tetragonal NaTl$_{2}$NbTe$_{4}$ (I-42m)
functional: r2SCAN+rVV10
calculated energy band gap: 1.18 eV

tetragonal CsAu$_{4}$P$_{4}$ (I-4m2)
functional: GGA-PBEsol
ΔH$_{f}$: -0.18 eV/atom

hexagonal RuZn$_{3}$ (P6$_{3}$/mmc)
functional: r²SCAN
magnetization M: 0.00 μ_B/atom

Ba(N3)2 (P21/m)
functional: HSE
calculated E$_{g}$^dir: 5.09 eV

rock-salt KH
functional: HSE
calculated E$_{g}$^dir: 4.51 eV

cubic LiHfRh$_{2}$ (Fm-3m)
functional: anisotropic Eliashberg theory in PBEsol
T$_{c}$ obtained by solving the anisotropic Eliashberg equations: 0.0 K

orthorhombic Rb$_{2}$HgTe$_{2}$ (Ibam)
functional: r2SCAN+rVV10
magnetization M: 0.00 μ_B/atom

tetragonal CuAlBr$_{4}$ (P-42c)
functional: r²SCAN
high-frequency dielectric constant ε$_{∞}$: 3.36
frequency of the lowest-lying optical mode: 44 cm⁻¹
highest Γ-point phonon frequency including LO–TO splitting: 410 cm⁻¹
total width of the hyperbolic bands: 33 cm⁻¹

tetragonal LiAlSnS$_{4}$ (I-4)
functional: r²SCAN
magnetization M: 0.00 μ_B/atom

orthorhombic K$_{4}$GeSe$_{4}$ (Pnma), temperature: 300
functional: Boltzmann equation in PET-MAD, on a structure that the potential relaxed and DFT didn't
mean relative phonon linewidth at room temperature (BTE, machine-learning potential): 10.2 %

monoclinic AgTmGe$_{2}$S$_{4}$ (Cm)
functional: r2SCAN+rVV10
remark: 4f levels left out
calculated energy band gap: 0.86 eV

tetragonal KCu$_{2}$Te$_{2}$ (I4/mmm)
functional: r²SCAN
mass density: 5.42 g/cm³
signed distance to the hull of all other phases (positive above): -7 meV atom⁻¹
atomization energy per atom: 3.14 eV/atom
density of states at the Fermi level: 0.34 per eV per atom

NaTaO3 (R3c)
functional: HSE
calculated energy band gap: 4.44 eV
expt.: NaTaO3 (orthorhombic, Pnma): band gap 4.1 eV (direct)

hexagonal BaTiS$_{3}$ (P6$_{3}$/mmc)
functional: HSE
calculated E$_{g}$^dir: 0.06 eV
expt.: band gap 0.27 eV (lowest infrared absorption edge)

La3Sn (Pm-3m)
functional: r²SCAN
mass density: 6.91 g/cm³
signed distance to the hull of all other phases (positive above): -2 meV atom⁻¹
atomization energy per atom: 4.32 eV/atom
density of states at the Fermi level: 1.24 per eV per atom

monoclinic CaZrF$_{6}$ (P2$_{1}$/m)
functional: r²SCAN
magnetization M: 0.00 μ_B/atom

orthorhombic LiSr$_{2}$Pd$_{2}$ (Immm)
functional: phonons alone in PBEsol, at 300 K
electron mean free path at room temperature: 17.0 nm

Sc2Ni2B2C3 (I4/mmm)
functional: r²SCAN
maximum local moment m$_{max}$: 0.13 Bohr magnetons
net magnetization: 0.04 T
absolute spin polarisation at the Fermi level: 22 %
magnetic energy difference ΔE = E$_{other}$ − E$_{FM}$ (lowest-energy other order): 1 meV per magnetic atom

orthorhombic Hg$_{3}$Te$_{2}$S (Imm2), temperature: 300, doping: 20
functional: scattering in proportion to the density of states in r2SCAN with spin-orbit coupling
thermopower at room temperature for electron doping of 10²⁰ cm⁻³ in the DOS scattering model: -1 μV K⁻¹
thermopower at p = 10²⁰ cm⁻³ and T = 300 K with a scattering rate proportional to the density of states: 35 μV K⁻¹

orthorhombic MgPtSi (Pnma)
functional: GGA-PBE
mass density: 8.39 g/cm³
signed distance to the hull of all other phases (positive above): -72 meV atom⁻¹
atomization energy per atom: 4.59 eV/atom
density of states at the Fermi level: 0.31 per eV per atom

rhombohedral Li$_{3}$AlICl$_{5}$ (R3)
functional: r2SCAN+rVV10
mass density: 2.36 g/cm³
signed distance to the hull of all other phases (positive above): 39 meV atom⁻¹
atomization energy per atom: 3.50 eV/atom

Zn2(NH2)F3 (C2)
functional: r²SCAN
clamped-ion permittivity ε$_{∞}$ computed with the r2SCAN functional: 2.70

kesterite Ag2ZnGeS4 (I-4)
functional: PBE0
bandgap calculated with the PBE0 hybrid functional: 2.82 eV
expt.: Ag2ZnGeS4 (phase not stated): band gap 2.5 eV (powder)

rhombohedral CeZr$_{2}$N$_{4}$ (R-3m)
functional: r²SCAN
ΔH$_{f}$: -1.72 eV/atom